Computed values

When AuGa (Pnma) is measured, the volume is 17.14 Å³/atom (diffraction). According to PET-OMat-S (machine-learned potential), orthorhombic AuGa in Pnma (remark: doubtful: it relaxed to a cell whose proportions differ from the given one's by over 8%) has a cell volume per atom of 18.4 Å^3/atom.

At the PBEsol level, monoclinic AuAg₂Sn₄ in C2/m shows a cell volume per atom of 22.6 Å^3/atom.

At the SevenNet-l3i5 (machine-learned potential) level, tetragonal Tl₂NiBr₄ in P4/mmm shows a cell volume per atom of 36.9 Å^3/atom.

At the PET-OMat-S (machine-learned potential) level, tetragonal Ni₈Cu in I4/mmm shows a cell volume per atom of 10.9 Å^3/atom.

At the PET-OMat-S+D3(BJ) (machine-learned potential) level, monoclinic Ga₅N₃As₂ in C2 shows a cell volume per atom of 15.3 Å^3/atom.

According to r²SCAN+D3(BJ)-ATM, tetragonal RhSn₄ in I4₁/acd has a cell volume per atom of 23.0 Å^3/atom.

At the PBEsol level, IrNi5Zn6 in Cmmm shows a cell volume per atom of 11.8 Å^3/atom.

According to PET-OMat-S (machine-learned potential), Ni4AgAl5 in P4/mmm has a cell volume per atom of 12.9 Å^3/atom.